Computed values

formula  symmetry  system  method  remark  result  experiment
rhombohedral MnSnO3  R-3, No. 148  fixed MgSnO3 cell  DFT-r2SCAN  -  largest single-site spin moment (m_max) 4.291 μ_B  -
tetragonal InBAl2Sb4  I-4, No. 82  -  DFT-r2SCAN  -  computed lowest direct band-gap energy E_dir 0.813 eV  -
tetragonal NbIrCo2  P4/mmm, No. 123  (110) biaxial strain, ε = -1.6%  DFT-PBEsol  -  intrinsic resistivity at 300 K 11.9 μΩ cm  -
cubic TaV4W  F-43m, No. 216  -  DFT-HSE06  -  average DOS within approximately ±0.2 eV of the Fermi level 0.206 states/eV per atom; arithmetic mean of the Voigt and Reuss shear moduli 99.16 GPa; Young's modulus (Voigt–Reuss–Hill average) 262.6 GPa; second-order elastic constant C11 380.3 GPa; second-order elastic constant C12 182.4 GPa; second-order elastic constant C44 99.32 GPa  -
orthorhombic Hg2Mg2S3Se  Pmm2, No. 25  -  DFT-PBEsol  doubtful  total (electronic + ionic) dielectric constant 12.7  -
CaAgSI  R-3m  -  HSE06+D3  -  density ρ 4.612 g/cm³; mean distance to the closest neighbouring atom 2.819 Å; unit-cell parameter a 4.258 Å; c lattice constant 42.22 Å; mean bond length between the S site and its 7 nearest neighbours 2.752 Å  -
triclinic AgMnInTe3  P1, No. 1  -  PET-OMat-S (machine-learned potential)  -  mean atomic volume 33.8 Å^3/atom  -
rhombohedral In5N2PAs2  R3m, No. 160  -  DFT-PBEsol  -  Debye temperature from elastic constants 259.3 K  -
HgIn2TeSe3  Cm  -  AM05  -  electron band mass 0.08 mₑ  -
L21 Co2FeSi  -  -3.6% strain applied along the [001] axis  OFR2  -  mean atomic volume 10.6 Å^3/atom  -
CoIrGe2  Pmn21  +2% uniaxial strain along [010], other dimensions held  r²SCAN+SOC  -  computed energy gap 0.00 eV  -
monoclinic ZrVSe2Te2  P2/m, No. 10  fixed ZrHfSe2Te2 cell  rVV10  -  net magnetization 0.20 μB per atom  -
trigonal TaMoCN  P-3m1, No. 164  -  rSCAN  -  average DOS within approximately ±0.2 eV of the Fermi level 0.231 states/eV per atom  -
trigonal SrMgAu2Al2  P-3m1, No. 164  -  optPBE-vdW  -  average DOS within approximately ±0.2 eV of the Fermi level 0.362 states/eV per atom  -
MnRe2FeB4  Pm  -  DFT-HSE06  -  average DOS within approximately ±0.4 eV of the Fermi level 0.293 states/eV per atom; spin polarization near the Fermi level -10.71 %; largest single-site spin moment (m_max) 3.462 μ_B  -
tetragonal Zr4AgGa  I422, No. 97  -  DFT-HSE06  -  average DOS within approximately ±0.4 eV of the Fermi level 0.789 states/eV per atom  -
fergusonite LaNbO4  C2/c  -  DFT-r2SCAN  -  mean atomic volume 14.0 Å^3/atom  volume 13.85 Å³/atom (diffraction)
hexagonal AgCuGa2O4  P-6m2, No. 187  under 3 GPa  r²SCAN+D3(BJ)  -  computed lowest direct band-gap energy E_dir 1.580 eV  -
rhombohedral Sr2Pd3Ge  R-3m, No. 166  -  MACE-MPA-0 (machine-learned potential)  -  lowest zone-center optical phonon frequency (negative if imaginary) 52.55 cm^-1  -
monoclinic Ca4Cl5F3  Pm, No. 6  -  WC  -  computed energy gap 4.82 eV  -
trigonal Hf2SnSe6  P-3m1, No. 164  (0001) biaxial strain, ε = +1.5%  optB88-vdW  -  mean atomic volume 26.6 Å^3/atom  -
Ca2In3GaTe8  Pm  -  DFT-HSE06  -  computed lowest direct band-gap energy E_dir 1.753 eV  -
trigonal HfZrO  P3m1, No. 156  under +1.2% shear between [0001] and [1-100]  r²SCAN+D3(BJ)  -  computed energy gap 0.00 eV  -
tetragonal TaCuAl  P4/nmm, No. 129  -  optB86b-vdW  -  E_f -0.05 eV per atom  -